compound  symmetry  system  theory  atomic volume [Å^3/atom]  expt.
tetragonal NaCuCl2  I-42d  -  PBE  24.6  -
tetragonal MgPt2O4  I41  -  r2SCAN  11.4  -
NaLi2MnP2  I-42d  -  r2SCAN  18.2  -
orthorhombic LaBiS3  Cmcm  -  HSE06+D3  24.2  -
monoclinic H2Cl2O5  Cm  -  r²SCAN+D4  13.7  -
tetragonal K5Ni2F11  P4mm  -  r²SCAN+U  15.9  -
tetragonal BaCoO2  I-42d  -  r²SCAN+U  15.6  BaCoO2 (P3121): volume 16.62 Å³/atom (diffraction)
CsZnH3  P63/mmc  -  r2SCAN  19.4  -
triclinic Na2Pd(SeO4)2  P-1  -  PBE  16.0  volume 14.77 Å³/atom (193 K, diffraction)
monoclinic CsNb3Te3  P21/m  non-spin-polarized  r²SCAN+rVV10  30.9  -
Ta2VRh  Fm-3m  -  r2SCAN  15.6  -
orthorhombic ScBeAl2  Cmcm  -  r2SCAN  15.7  -
cubic K2TcCl6  Fm-3m  -  r²SCAN+rVV10  25.4  -
K2MnCl2F4  I4/mmm  -  r²SCAN+U  21.1  -
Sr2CaUO6  P21/c  -  r²SCAN+U  15.3  -
monoclinic LiBeSi3N5  P21  -  HSE06  9.0  -
orthorhombic LiMnO2  Cmc21  -  r²SCAN+U+rVV10  9.9  LiMnO2 (Pmmn): volume 9.26 Å³/atom (diffraction)
monoclinic BiSb(BO3)2  P21  -  HSE06  25.0  -
SrIr2As2  I4/mmm  -  PBE  20.5  -
hexagonal SrHgSn  P63mc  -  r2SCAN  29.3  -
tetragonal BaCrO2  P4/mmm  -  r²SCAN+U  15.6  -
tetragonal Na4(O2)3  I-4m2  -  r2SCAN  13.1  -
AlTiTaO6  P2  -  r2SCAN  10.2  -
tetragonal Co2P  P4/nmm  -  r2SCAN  10.8  Co2P (Pnma): volume 10.92 Å³/atom (diffraction)